| Formula | Space group | Case | Theory | Remark | Result | experiment |
|---|---|---|---|---|---|---|
| beta-SrSi2 | I41/amd | - | PET-OMat-S (machine-learned potential) | - | volume 23.0 Å³ per atom | volume = 22.63 Å³/atom (diffraction) |
| rock-salt YAs | Fm-3m | Sb substituting for As, 1 in 16 | DFT (PBEsol) | - | density of states within about 0.4 eV of the Fermi level 0.126 states/eV per atom | - |
| BaCaF4 | R-3m | Lu substituting for Ba, 1 in 4 | PET-OMat-S (machine-learned potential) | - | substitution energy 0.87 eV | - |
| Al₄GaCuO₈ | No. 216 | - | DFT-LDA | - | density of states within about 0.4 eV of the Fermi level 0.055 states/eV per atom | - |
| AlGaSb₂(112̄0) surface | No. 160 | t_film = 11.0 Å | PET-OMat-S+D3(BJ) (machine-learned potential) | - | surface energy 0.71 J/m² | - |
| Sc₂CSe | No. 160 | neutral Sc vacancy (3-fold site), 28-atom simulation cell, with respect to the elemental phases | DFT (PBE) | - | defect formation energy 0.77 eV | - |
| rocksalt NiH(001) surface | - | t_film = 11.2 Å | r2SCAN meta-GGA | doubtful | density of states within about 0.2 eV of the Fermi level 0.458 states/eV per atom | - |
| marcasite-type OsP2 | Pnnm | (010) surface, 8.8 Å film | AM05 | doubtful: it includes the strain energy of another functional's geometry | surface energy 2.18 J/m² | - |
| Ge | - | - | PBE+SOC | doubtful | density of states within about 0.2 eV of the Fermi level 0.017 states/eV per atom | - |
| MnNb(101̄0) surface | No. 166 | t_film = 3.4 Å | DFT-LDA | doubtful | work function 4.11 eV | - |
| Pb₂TeS(112̄0) surface | No. 166 | t_film = 8.7 Å | DFT (PBEsol) | - | calculated band gap 1.05 eV | - |
| Na₂SeO₄ | No. 70 | neutral antisite Na on the Se sublattice, 28-atom simulation cell, with respect to the elemental phases | DFT-LDA | doubtful: it includes the strain energy of another functional's geometry | defect formation energy 10.39 eV | - |
| Ag4In7Bi | Amm2 | Cd substituting for In (site 2 of 5), 14.3% Cd | r2SCAN meta-GGA | doubtful: the k-mesh, or the interpolation on it, may be too coarse | lattice constant a 9.912 Å; lattice constant b 5.634 Å; lattice constant c 9.785 Å; mean distance from the doped site to its 15 nearest neighbours 3.405 Å | - |
| Cu₂O(111) surface | No. 224 | t_film = 10.0 Å | HSE03 | - | ionization potential 5.62 eV | ionisation energy = 5.78 eV ((111) face, 90 K, 6 eV laser photoemission) |
| ZnHgSeTe(112̄0) surface | No. 160 | t_film = 6.6 Å | r2SCAN meta-GGA | - | electron affinity 4.08 eV | - |
| Hf2Ti3CN4 | R-3m | - | DFT (PBEsol) | - | energy of formation -1.69 eV per atom | - |
| beta-Ge3N4 | P63/m | - | DFT-LDA | - | calculated band gap 2.17 eV | - |
| InAlGaP₃(112̄0) surface | No. 156 | t_film = 4.0 Å | HSE06 hybrid DFT | - | calculated band gap 2.71 eV | - |
| TaMo2CuAl7 | Cm | neutral Al vacancy (next to 7 Al, 3 Mo and 2 Ta), 33-atom cell, from the pure elements | MACE-MPA-0 (machine-learned potential) | - | defect formation energy 2.27 eV | - |
| GaAlCu₂S₄ | No. 82 | - | DFT (PBE) | - | volume 18.9 Å³ per atom | - |
| LiAsSe₂ | No. 12 | Si-on-As substitution, sublattice concentration 1/8 | DFT (PBEsol) | - | substitution energy -0.02 eV | - |
| Zr₂As₃P | No. 6 | - | DFT-LDA | - | density of states within about 0.4 eV of the Fermi level 0.195 states/eV per atom | - |
| CuLiClBr | No. 156 | - | DFT (PBEsol) | - | mean electron mass 0.30 electron masses | - |
| L21 Co₂CrSi(110) surface | - | t_film = 7.9 Å | optB88-vdW | doubtful: it includes the strain energy of another functional's geometry | surface energy 2.34 J/m² | - |